Compound; Space group; Case; Theory; Remark; V/N [Å3/atom]; experimental value
Zn5S3SeTe; Imm2; -; Stillinger-Weber (force field); -; 22.3; -
AlSc2InN4 (aluminum scandium indium nitride); I4/mmm; -; MACE-MPA-0 (machine-learned potential); -; 11.2; -
anti-K2NiF4-type Ba4Sb2O; -; ε_[110] = -3%, uniaxial; DFT-PBE; -; 36.2; unstrained Ba4Sb2O (I4/mmm): volume = 33.55 Å³/atom (diffraction)
Nb4NiSi; P4/mcc; -; MACE-MPA-0 (machine-learned potential); -; 16.3; -
rock-salt ThN; -; -; MACE-MPA-0 (machine-learned potential); -; 17.4; volume = 17.07 Å³/atom (diffraction)
NaMgAs (sodium magnesium arsenide); P4/nmm; (001)-plane biaxial strain: +2.4%; PBE+D3(BJ); -; 23.1; unstrained NaMgAs (P4/nmm): volume = 23.18 Å³/atom (diffraction)
CdSnO2 (cadmium tin oxide); P4mm; -; SevenNet-l3i5+D3(BJ) (machine-learned potential); doubtful: it relaxed to a cell whose proportions differ from the given one's by over 8%; 16.0; -
Ni2PCl; P-4m2; -; BLYP; -; 17.2; -